DFT results

Compound & Space group & System & observed & Method & Remark & Result \\
\hline
MoO$_{3}$ & - & free-standing 2D crystal, +2.25% in-plane biaxial strain & - & HSE06@PBE & - & electron affinity 6.1 eV \\
CuPt-ordered InAs$_{0.5}$Sb$_{0.5}$ & - & -1% equibiaxial strain in (10$\bar{1}$0) & - & CHGNet 0.3.0 (machine-learned potential) & - & volume 33 Å³/atom \\
MoSeTe & P-6m2 & +2.25% uniaxial strain along [1-100] & - & PBE+D3(BJ) & - & mean transverse strain -0.403 % \\
rhombohedral CoMn & R$\bar{3}$m & - & - & DFT (PBE) & doubtful & net magnetic moment 0.2 μB/atom \\
NiSn4 & Ccce & - & - & DFT-LDA & doubtful & density of states within about 0.2 eV of the Fermi level 0.366 states/eV per atom \\
rhombohedral CsAsF$_{6}$ & R$\bar{3}$ & - & - & PBE0 & - & calculated band gap 8.2 eV \\
β-GeTe & - & - & - & rVV10 & - & calculated smallest direct gap 0.556 eV \\
orthorhombic HfZr$_{2}$GeO$_{8}$ & Amm2 & under 1.5 GPa & - & PBE0@PBE & - & calculated band gap 5.0 eV \\
4H-SiC & - & - & band gap 3.29 eV (4H) & HSE06@PBE & - & calculated band gap 3.2 eV \\
tetragonal CaSrTi$_{2}$O$_{6}$ & P4/mmm & under 3 GPa & - & DFT (PBE) & - & mean electron effective mass 0.56 m_e \\
Sc3Fe4Ge2Si2 & Immm & - & - & DFT (PBE) & - & formation energy -0.6 eV/atom \\
rhombohedral In$_{4}$NPSb$_{2}$ & R3m & - & - & DFT (PBE) & - & volume 29 Å³/atom \\
rhombohedral Sc$_{2}$InAlO$_{6}$ & R3 & - & - & r2SCAN meta-GGA & - & formation energy -3.1 eV/atom \\
rhombohedral CdZnSSe & R3m & - & Cd0.5Zn0.5S0.5Se0.5 (wurtzite, P63mc): band gap 2.43 eV (film, 300 K, optical transmission) & HSE06 hybrid DFT & - & calculated band gap 1.7 eV \\
monoclinic Rb$_{3}$Ge$_{3}$Br$_{2}$ClI$_{6}$ & Cm & -0.75% equibiaxial strain in (001) & - & HSE06@PBE & - & calculated band gap 1.0 eV \\
trigonal Zr$_{2}$MoN$_{3}$ & P$\bar{3}$m1 & - & - & r2SCAN meta-GGA & - & density of states within about 0.2 eV of the Fermi level 0.497 states/eV per atom \\
hexagonal VCr$_{2}$N$_{3}$ & P$\bar{6}$m2 & - & - & DFT-LDA & - & volume 8 Å³/atom \\
hexagonal GeHfO$_{4}$ & P6$_{3}$mc & - & GeHfO4 (I41/a): volume 10.34 Å³/atom (diffraction) & SevenNet-0+D3(BJ) (machine-learned potential) & - & volume 25 Å³/atom \\
rhombohedral ZrSSe & R3m & at the lattice parameters of SnSSe & ZrSSe (P-3m1): band gap 1.46 eV (single crystal, n-type, approximate) & HSE06@PBE & - & calculated band gap 1.2 eV \\
Cd2TiSnO6 & R3 & -1% biaxial strain in the (0001) plane & - & DFT (PBEsol) & - & mean electron effective mass 0.33 m_e \\
ZrTe$_{2}$ & - & free-standing 2D crystal, +1.5% in-plane biaxial strain & - & DFT-LDA & - & lowest optical phonon at the zone centre (negative if imaginary) 99.55 cm⁻¹ \\
Sn2S3Te & Ima2 & +1.5% shear strain between [100] and [001] & - & DFT (PBE) & - & mean distance to the nearest neighbour 2.659 Å; shortest distance from S to its first shell of neighbours 2.596 Å; longest distance from S to its first shell of neighbours 2.674 Å \\
tetragonal InTlSe$_{2}$ & I4/mcm & +1.5% equibiaxial strain in (001) & - & DFT-LDA & - & strain normal to the (001) plane -0.922 % \\
monoclinic NbW$_{3}$Se$_{6}$Te$_{2}$ & Pm & under uniaxial strain of +1.6% in the [010] direction & - & WC & doubtful & density of states within about 0.4 eV of the Fermi level 0.274 states/eV per atom \\